Simulation summary

When CaMn₂Pb₂ in I4/mmm (AFM, alternating (110) planes) is calculated with LDA (VWN), the density of states N(E) averaged over approximately EF ± 0.4 eV is 0.796 states/eV per atom and the maximum local spin moment is 3.642 Bohr magnetons. When rutile GeO₂ (uniaxially strained by +0.8% along [100]) is calculated with rigid-ion Morse (force field), the mean atomic volume is 9.4 Å3/atom. Measurements on unstrained GeO2 (P42/mnm) find a volume of 9.26 Å³/atom (diffraction). When W₃NbS₅Se₃ in P3m1 is calculated with GFN1-xTB (tight binding) (remark: doubtful: it relaxed to a cell whose proportions differ from the given one's by over 8%), the mean atomic volume is 17.5 Å3/atom. We ran DFT-PBE on GeSi₇ in Pmm2 and found that its mean atomic volume is 20.8 Å3/atom. When Ge₅SiN₈ in R3̄m is calculated with DFT-PBEsol, the me* is 0.40 mₑ. When Ti₂TaMo₃ in Cmmm (+2% equibiaxial strain in (001)) is calculated with DFT-PBEsol, the mean atomic volume is 16.0 Å3/atom. When MgCdSSe in P3m1 (+1.2% uniaxial strain along [11-20]) is calculated with GLLB-SC, the me* is 0.21 mₑ. When WMoTe₄ in P2₁/m is calculated with r2SCAN+D3(BJ), the minimum distance from Mo to its nearest neighbors is 2.696 Å and the longest Mo bond length in the first coordination shell is 2.871 Å. We ran DFT (LDA) on TiN in Fm-3m (on the lattice of HfN) and found that its density of states N(E) averaged over approximately EF ± 0.2 eV is 0.529 states/eV per atom, its average band velocity magnitude at EF is 5.906 10⁵ m/s, its arithmetic mean of the Voigt and Reuss shear moduli is 111.8 GPa, its modulus of elasticity (Hill average) is 255.4 GPa, its elastic constant C11 is 225.7 GPa and its elastic constant C12 is 65.88 GPa. Experimentally, unstrained TiN (Fm-3m) has a Young's modulus of 450 GPa (298 K). Experimentally, unstrained TiN (cubic, Fm-3m) has a shear modulus of 192 GPa, a C11 of 625 GPa and a C12 of 165 GPa. When Co₂NiAg in I4/mmm is calculated with EAM (force field), the lowest zone-centre optic mode frequency (negative when imaginary) is 138.6 1/cm. When SiGe in Pmna (+1.5% shear strain between [100] and [010]) is calculated with MACE-MPA-0 (machine-learned potential), the energy relative to the unstrained structure is 0.479 meV atom⁻¹ and the shear component of the stress tensor is 0.470 GPa. We ran DFT-r2SCAN on HfNbNO₃ in P2₁ (-1% equibiaxial strain in (001)) and found that its direction-averaged hole mass mh (harmonic mean) is 1.505 mₑ, its energy relative to the unstrained structure is 3.488 meV atom⁻¹ and its mean in-plane normal stress in the tension-positive convention is -4.798 GPa. When RhPtPb₄ in I422 (shear strain of +4.5% between the [001] and [110] directions) is calculated with DFT-r2SCAN, the theoretical Eg is 0.00 eV. When Cu2SnS3 in Cc is calculated with PBE+D3, the mean atomic volume is 20.2 Å3/atom. When it is measured, the volume is 20.11 Å³/atom (diffraction). When TiSi₃O₈ in Cmmm (using the SnSi₃O₈ cell parameters) is calculated with DFT-PBEsol, the theoretical Eg is 1.56 eV. When high-temperature clinoenstatite (MgSiO₃) in C2/c is calculated with RPBE, the theoretical minimum direct energy gap is 5.320 eV. In experiments on MgSiO3 (enstatite, Pbca), the band gap is 8.8 eV (300 K, normal-incidence specular reflectance). When TaNbS₂Se₂ in P3m1 is calculated with DFT (LDA), the density of states N(E) averaged over approximately EF ± 0.2 eV is 0.869 states/eV per atom. When hexagonal GaP (under biaxial strain of +1.5% in the (0001) plane, other dimensions fixed) is calculated with GW (G0W0 from PBEsol), the theoretical Eg is 1.74 eV. Experimentally, GaP (P63mc) has a band gap of 2.19 eV (nanostructure, film, 10 K, photoluminescence excitation). When ScInO₃ in R32 (-4.5% equibiaxial strain in (0001)) is calculated with DFT-PBE, the a is 5.205 Å, the c lattice constant is 15.29 Å, the density ρ is 5.769 g/cm^3, the average nearest-neighbor distance is 2.071 Å, the minimum distance from O to its nearest neighbors is 2.047 Å and the longest O bond length in the first coordination shell is 2.259 Å. When SnAlS2F in P4/mmm is calculated with revPBE, the formation energy from the elements is -1.18 eV/atom. When FeAlF₅ in Immm is calculated with PBEsol+U, the magnetic moment per atom is 0.57 Bohr magnetons per atom. When SnGaGe₂ in Pmm2 is calculated with DFT-PBEsol, the mean atomic volume is 20.4 Å3/atom. When Au₂AgSn₂ in I4₁/amd is calculated with SevenNet-0 (machine-learned potential), the formation energy from the elements is -0.06 eV/atom. When KIn2CSb in P4mm (-1.5% biaxial strain in the (001) plane) is calculated with DFT-r2SCAN, the a is 4.535 Å, the c lattice constant is 6.835 Å, the density ρ is 4.755 g/cm^3, the average nearest-neighbor distance is 2.575 Å, the minimum distance from In to its nearest neighbors is 2.326 Å and the longest In bond length in the first coordination shell is 2.326 Å. We ran DFT-PBE on Zn₃Ga in Immm (under biaxial strain of +2% in the (001) plane, other dimensions fixed) and found that its density of states N(E) averaged over approximately EF ± 0.2 eV is 0.300 states/eV per atom, its average band velocity magnitude at EF is 12.88 10⁵ m/s and its mean in-plane normal stress in the tension-positive convention is 2.743 GPa. We ran DFT-PBEsol on beta-AlCo and found that its density ρ is 6.345 g/cm^3, its average nearest-neighbor distance is 2.444 Å, its a is 2.823 Å and its avg. NN distance at the Al site (8 neighbors) is 2.444 Å. In the lab, AlCo (Pm-3m) shows a density of 6.14 g/cm³ (B2, from lattice parameters) and a = 2.87 Å (β, cP2). We ran PET-OMAD-S+D3(BJ) (machine-learned potential) on Bi₈Te₉ in R3̄m (+2% equibiaxial strain in (0001)) and found that its energy relative to the unstrained structure is 2.910 meV atom⁻¹ and its mean in-plane normal stress in the tension-positive convention is 0.722 GPa. When SnPtS₄ in P2/m (under biaxial strain of +2% in the (001) plane, other dimensions fixed) is calculated with PBE+D3(BJ), the theoretical minimum direct energy gap is 1.212 eV. We ran DFT-PBE on TaNbP2 in C2 and found that its formation energy from the elements is -0.99 eV/atom. When Ba₂ZrTiS₆ in P3̄m1 (-1.2% equibiaxial strain in (112̄0)) is calculated with PET-OMat-S (machine-learned potential), the energy relative to the unstrained structure is 1.769 meV atom⁻¹ and the mean in-plane normal stress in the tension-positive convention is -0.955 GPa. When Na3Li3Sb2 in P3m1 is calculated with GW (G0W0 from PBEsol), the theoretical Eg is 1.48 eV. We ran DFT-PBE on a 2D sheet of AgCl and found that its formation energy from the elements is -0.41 eV/atom.